Calculated properties

Formula & Space group & System & Theory & Result & experimental value \\
\hline
Sr5Cl2Br8 & P4/n & - & DFT-PBEsol & lattice constant a 11.35 Å; lattice constant c 6.930 Å; density 4.268 g/cm³; mean distance to the nearest neighbour 3.031 Å & - \\
Ba2InNbO6 & P4/mmm & (001) biaxial strain, ε = +1% & DFT-PBEsol & lattice constant a 4.162 Å; lattice constant c 8.328 Å; density 6.657 g/cm³; mean distance to the nearest neighbour 2.183 Å; shortest distance from Ba to its first shell of neighbours 2.838 Å; longest distance from Ba to its first shell of neighbours 3.054 Å & - \\
MgHfTa2O8 & C2 & ε_[001] = -0.5%, uniaxial & DFT-PBE & lattice constant a 6.801 Å; lattice constant b 10.82 Å; lattice constant c 4.918 Å; density 8.528 g/cm³; mean distance to the nearest neighbour 1.951 Å; shortest distance from Mg to its first shell of neighbours 2.099 Å & - \\
PtNiGeSi & Pmc21 & - & DFT-PBEsol & lattice constant a 3.516 Å; lattice constant b 5.894 Å; lattice constant c 5.414 Å; density 10.49 g/cm³; mean distance to the nearest neighbour 2.342 Å; shortest distance from Si to its first shell of neighbours 2.331 Å & - \\
SrCaHf2O6 & P4/mmm & - & DFT (LDA) & lattice constant a 5.725 Å; lattice constant c 4.047 Å; density 7.269 g/cm³; mean distance to the nearest neighbour 2.191 Å & - \\
Sm3FeSi2 & Pnma & - & DFT-PBE & lattice constant a 11.69 Å; lattice constant b 4.167 Å; lattice constant c 11.38 Å & - \\
L12 NbRu3 & Pm-3m & - & DFT-PBEsol & lattice constant a 3.850 Å; density 11.53 g/cm³; mean distance to the nearest neighbour 2.722 Å & - \\
In2AlN3 & P63mc & - & DFT-PBEsol & lattice constant a 3.385 Å; lattice constant c 16.65 Å; density 6.005 g/cm³; mean distance to the nearest neighbour 2.017 Å & - \\
KCdSb & P4/nmm & (001) biaxial strain, ε = -3% & DFT-PBEsol & lattice constant a 4.633 Å; lattice constant c 8.402 Å; density 5.033 g/cm³; mean distance to the nearest neighbour 3.104 Å; shortest distance from Sb to its first shell of neighbours 2.927 Å; longest distance from Sb to its first shell of neighbours 2.927 Å & unstrained KCdSb (tetragonal, P4/nmm): a = 4.778, c = 8.277 Å (powder XRD) \\
ZrTi2O6 & C2 & (100) biaxial strain, ε = -0.75% & DFT-PBEsol & lattice constant a 10.33 Å; lattice constant b 5.686 Å; lattice constant c 6.359 Å; density 2.516 g/cm³; mean distance to the nearest neighbour 1.823 Å; shortest distance from Zr to its first shell of neighbours 1.954 Å & unstrained ZrTi2O6 (srilankite, Pbcn): density = 4.77 g/cm³ \\
CoRh4Al5 & P4/m & at 5 GPa & DFT-PBEsol & lattice constant a 6.529 Å; lattice constant c 2.930 Å; density 8.050 g/cm³; mean distance to the nearest neighbour 2.503 Å; shortest distance from Co to its first shell of neighbours 2.473 Å; longest distance from Co to its first shell of neighbours 2.473 Å & - \\
NbMoS4 & P-6m2 & ε_[11-20] = -0.5%, uniaxial & PBE+D3(BJ) & lattice constant a 3.223 Å; lattice constant c 11.95 Å; density 4.913 g/cm³; mean distance to the nearest neighbour 2.429 Å; shortest distance from Mo to its first shell of neighbours 2.411 Å; longest distance from Mo to its first shell of neighbours 2.416 Å & - \\
demicheleite-(Br) (BiSBr) & - & (100) biaxial strain, ε = -1.5% & PBE+D3(BJ) & lattice constant a 8.257 Å; lattice constant b 3.994 Å; lattice constant c 9.582 Å; density 6.747 g/cm³; mean distance to the nearest neighbour 2.768 Å; shortest distance from Bi to its first shell of neighbours 2.635 Å & BiSBr (Pnma): a = 8.02, b = 4.01, c = 9.7 Å (diffraction, on the paper's own axes); unstrained BiSBr (Pnma): density = 6.83 g/cm³ (298 K, X-ray) \\
Fe2SnSi & P-6m2 & under 3 GPa & DFT-PBEsol & lattice constant a 5.078 Å; lattice constant c 7.735 Å; density 7.456 g/cm³; mean distance to the nearest neighbour 2.398 Å; shortest distance from Fe to its first shell of neighbours 2.332 Å; longest distance from Fe to its first shell of neighbours 2.599 Å & - \\
cubic LuH2 & - & - & DFT-PBEsol & lattice constant a 4.963 Å; density 9.616 g/cm³; mean distance to the nearest neighbour 2.149 Å & a = 5.033 Å (fluorite type), density = 9.22 g/cm³ (fluorite) \\
GeSn2C3 & P3m1 & under 6 GPa & rev-vdW-DF2 & lattice constant a 2.993 Å; lattice constant c 11.04 Å; density 6.711 g/cm³; mean distance to the nearest neighbour 1.967 Å; shortest distance from C to its first shell of neighbours 1.446 Å; longest distance from C to its first shell of neighbours 1.806 Å & - \\